{"compound": "GaTaO4 (gallium orthotantalate)", "space_group": "I41md, #109", "system": "neutral antisite Ta on the Ga sublattice (Ta_{Ga}), calculated in a cell of 48 atoms", "experiment": "undoped GaTaO4 (P2/c): band gap = 4.61 eV (powder, diffuse reflectance)", "method": "DFT (LDA)", "calculated widest gap near the Fermi level [eV]": 1.929, "calculated gap between filled and empty levels [eV]": 0.301}
{"compound": "CdIn2SeTe3", "space_group": "P1", "system": "neutral Te-on-Cd antisite, 35-atom cell", "method": "DD-RSH-CAM", "calculated widest gap near the Fermi level [eV]": 1.540, "calculated gap between filled and empty levels [eV]": 1.540}
{"compound": "Ga6SbAs5", "space_group": "P31m, #157", "method": "PBEsol0", "calculated widest gap near the Fermi level [eV]": 1.774, "calculated gap between filled and empty levels [eV]": 1.774}
{"compound": "InAgFr2Cl6", "space_group": "Fm-3m, #225", "method": "r2SCAN+D3(BJ)-ATM", "calculated widest gap near the Fermi level [eV]": 1.604, "calculated gap between filled and empty levels [eV]": 1.604}
{"compound": "zinc-blende ZnS", "space_group": "F-43m", "system": "W substituting for Zn, 1 in 16", "experiment": "undoped ZnS (sphalerite, F-43m): band gap = 3.6 eV", "method": "vdW-DF", "calculated widest gap near the Fermi level [eV]": 2.203, "calculated gap between filled and empty levels [eV]": 0.000}
{"compound": "Be2GeSiP4", "space_group": "I-4, #82", "method": "DD-PBE0", "calculated widest gap near the Fermi level [eV]": 1.426, "calculated gap between filled and empty levels [eV]": 1.426}
{"compound": "CuFeI4", "space_group": "C2", "system": "Ru substituting for Fe, 1 in 6", "method": "hybrid DFT (HSE06)", "calculated widest gap near the Fermi level [eV]": 1.509, "calculated gap between filled and empty levels [eV]": 1.509, "largest spin moment on one atom [μB]": 3.819}
{"compound": "Sn5S6Se4", "space_group": "P3m1, #156", "system": "neutral S vacancy (V_{S}) (site 5 of 6), calculated in a cell of 45 atoms", "experiment": "undoped SnS1.2Se0.8 (alloy, P-3m1): band gap = 1.71 eV (300 K, piezoreflectance)", "method": "PBEsol+D3", "calculated widest gap near the Fermi level [eV]": 0.612, "calculated gap between filled and empty levels [eV]": 0.612}
{"compound": "Cs2HgI4", "space_group": "P21", "method": "PBEsol+D3(BJ)", "calculated widest gap near the Fermi level [eV]": 2.254, "calculated gap between filled and empty levels [eV]": 2.254}
{"compound": "keatite (SiO2)", "space_group": "P43212", "system": "Se substituting for Si (site 1 of 2), 1 in 12", "experiment": "undoped SiO2 (phase not stated): band gap = 9.0 eV (300 K)", "method": "DD-r2SCANH", "calculated widest gap near the Fermi level [eV]": 8.341, "calculated gap between filled and empty levels [eV]": 8.341}
{"compound": "SiN2", "space_group": "Pa-3, #205", "system": "substitutional Sb impurity at the Si site (Sb_{Si}), substituted fraction x = 1/8", "method": "WC", "calculated widest gap near the Fermi level [eV]": 2.693, "calculated gap between filled and empty levels [eV]": 0.000}
{"compound": "Ga4In2P5As", "space_group": "P3m1, #156", "method": "optB88-vdW", "calculated widest gap near the Fermi level [eV]": 0.762, "calculated gap between filled and empty levels [eV]": 0.762}
{"compound": "FrRbMnF5", "space_group": "Pmmm", "system": "Cl substituting for F (5-fold site), 1 in 20", "method": "r2SCAN0", "calculated widest gap near the Fermi level [eV]": 4.884, "calculated gap between filled and empty levels [eV]": 4.884, "net spin moment of the cell [μB]": 0.000, "largest spin moment on one atom [μB]": 3.495}
{"compound": "TlYNa2Br6", "space_group": "R3, #146", "method": "optB88-vdW", "calculated widest gap near the Fermi level [eV]": 3.869, "calculated gap between filled and empty levels [eV]": 3.869}
{"compound": "Ag2CdI4 (silver tetraiodocadmate)", "space_group": "I-42m, #121", "method": "DFT-PBEsol", "calculated widest gap near the Fermi level [eV]": 1.657, "calculated gap between filled and empty levels [eV]": 1.657}
{"compound": "MgO8Cl2", "space_group": "P21/c, #14", "system": "substitutional N impurity at the O site (N_{O}) (site 4 of 4), substituted fraction x = 1/32", "method": "DFT (r2SCAN)", "calculated widest gap near the Fermi level [eV]": 4.207, "calculated gap between filled and empty levels [eV]": 1.494}